DFT results

| crystal | symmetry | theory | remark | result | experimental value |
|---|---|---|---|---|---|
| orthorhombic Cr₄O₅F₂ | C222₁ | r2SCAN+U+rVV10 | - | G 54 GPa; modulus of elasticity in tension 137 GPa | - |
| hexagonal BaPt₃Al₂ | P6/mmm | r2SCAN | - | density 11.30 g/cm3; E_hull (compound itself excluded from the hull) 5 meV/atom; cohesive energy 5.41 eV/atom; Fermi-level density of states 0.36 per eV per atom | - |
| triclinic CuIn₄SbF₂₀(001) slab | P-1 | r2SCAN+rVV10 | - | electron affinity χ from a semilocal functional 9.54 eV; semilocal IP 11.14 eV | - |
| tetragonal CuIn₂AsTe₂(001) slab | I-4m2 | r2SCAN+rVV10 | may be polar | surface energy σ 0.99 J/m² | - |
| tetragonal TlS | I4/mcm | r2SCAN+rVV10 | - | volume per atom 25.8 Å3/atom | volume 25.76 Å³/atom (diffraction) |
| monoclinic ZnMnAs₂O₇ | P2₁/c | r2SCAN+U | - | highest magnetic moment on any atom 4.21 μ_B; magnetization 0.00 T; ferromagnetic stabilization energy relative to the lowest competing magnetic order -2 meV per magnetic atom | - |
| monoclinic RhTi₂Se₄ | C2/m | r2SCAN | - | ΔH_f -1.08 eV/atom | - |
| monoclinic LiMnPd₁₄S₁₆(010) slab | Cm | r2SCAN | - | work function Φ 5.42 eV | - |
| monoclinic LiRh₂O₄ | P2₁/c | r2SCAN | - | ΔH_f -1.24 eV/atom | - |
| Bi2ZnTe2S2 | R-3m | r2SCAN+rVV10 | - | G 18 GPa; modulus of elasticity in tension 45 GPa | - |
| orthorhombic CsZn₂AlTe₄ | C222₁ | HSEsol | - | volume per atom 31.9 Å3/atom | - |
| hexagonal Zr₇W₂Ge₂C₈ | P6₃/mmc | r2SCAN | - | volume per atom 13.5 Å3/atom | - |